Computed values

DFT-HSE06 predicts that V2Co (space group I4/mcm) has a calculated energy band gap of 0.0 eV.

DFT-PBEsol gives CaMnReO8 (space group Cm, No. 8) a calculated energy band gap of 2.2 eV.

DFT-HSE06 predicts that a slab cut parallel to the (001) plane of Co2Ag2Cu (about 11 Å thick (on the ordered crystal's own axes)) has a calculated energy band gap of 0.0 eV.

DFT-HSE06 gives Sr2Pb4I11Br (space group Pm) a calculated energy band gap of 3.0 eV.

rVV10 gives a 2D sheet of GeS (space group P6_3mc, No. 186) (1 layer) a calculated energy band gap of 2.5 eV. In the lab, GeS (Pnma) shows a band gap of 1.6 eV (nanostructure, 60 layers, absorption edge).

DFT-r2SCAN predicts that Ti6Bi2P (10-10) (space group P-62m, No. 189) (6.3 Å film) has a calculated energy band gap of 0.0 eV.

HSEsol gives Tl2ReBr6 (space group C2/m, No. 12) (remark: not the ground state) a calculated energy band gap of 1.9 eV.

DFT (LDA) predicts that MgTi3O6 (space group R-3) has a calculated energy band gap of 0.3 eV.

vdW-DF-C09 predicts that Pd4Au4Bi (space group I4/mmm, No. 139) has a calculated energy band gap of 0.0 eV.

DFT-HSE06 gives Mg2Zn3SSe4 (11-20) (space group R3m, No. 160) (6.0 Å film) a calculated energy band gap of 3.3 eV.

DFT-r2SCAN gives Ba3Au (space group R-3m, No. 166) a calculated energy band gap of 0.0 eV.

DFT-HSE06 gives Ta2TiSiC4 (11-20) (space group P3m1, No. 156) (8.2 Å film) a calculated energy band gap of 0.0 eV.

DFT (LDA) predicts that MgIrAgIn (110) (space group F-43m, No. 216) (4.6 Å film) has a calculated energy band gap of 0.0 eV.

DFT-HSE06 gives FeCuO (space group P4/nmm) (remark: not the ground state) a calculated energy band gap of 0.0 eV.

DFT-HSE06 predicts that RuCuAl2 (110) (space group Fm-3m, No. 225) (4.2 Å film) has a calculated energy band gap of 0.0 eV.

DFT (LDA) predicts that VB3 (space group R-3m) has a calculated energy band gap of 0.0 eV.

r²SCAN+SOC predicts that La2Au2Ga (100) (space group P4/mbm, No. 127) (7.9 Å film) has a calculated energy band gap of 0.0 eV.

DFT (LDA) gives a 2D sheet of WMoS3Se (space group Cm, No. 8) (2 layers) a calculated energy band gap of 1.0 eV.

MS1 gives a sheet of Ga3TeSeS (space group Cm) (2 layers) a calculated energy band gap of 1.5 eV.

DFT-r2SCAN gives Ta4CdC2As (space group Amm2, No. 38) a calculated energy band gap of 0.0 eV.

DD-r²SCANH predicts that TiSnGe2O8 (space group Immm, No. 71) has a calculated energy band gap of 4.2 eV.

r²SCAN+SOC predicts that the (010) surface of BaAu2SnS4 (space group I222) (11.5 Å film) has a calculated energy band gap of 1.8 eV.

BEEF-vdW predicts that Sc2SbTe (110) (space group P4/mmm, No. 123) (11.6 Å film) has a calculated energy band gap of 0.0 eV.

HSEsol gives SrSbAsO6 (11-20) (space group P312, No. 149) (10.2 Å film) a calculated energy band gap of 4.2 eV.